Calculated properties

Bi2O3 (P-421c) by r2SCAN → V/N 17.4 Å3/atom [measured: volume = 16.88 Å³/atom (diffraction)]
AlZnLuGe2 (P-3m1, trigonal) by r2SCAN → theoretical density 6.94 g/cm^3, crystal binding energy relative to isolated atoms 3.85 eV/atom, DOS at E_F 0.14 per eV per atom
AuCs2Sb (Cmcm, orthorhombic) by HSE06 with spin-orbit coupling → ΔE_g (smallest vertical gap minus band gap, HSE06 with SOC) 0.12 eV, SOC-induced band gap narrowing (HSE06) 0.03 eV
perovskite CaRbH3 by PBE → formation energy from the elements -0.38 eV/atom
Zn5Au4Ir (P4mm, tetragonal) by r2SCAN → formation energy from the elements -0.21 eV/atom
wolframite TaInO4 by HSE06 → calculated smallest direct band-gap energy E_g,dir 5.53 eV, theoretical density 8.25 g/cm^3, formation energy ΔE_cp relative to the most competing phases -54 meV/atom
W3HfO8 (Pm, monoclinic), non-spin-polarized by r2SCAN → bulk modulus K 211 GPa
cinnabar-type HgSe by r2SCAN → magnetic moment 0.00 μ_B/atom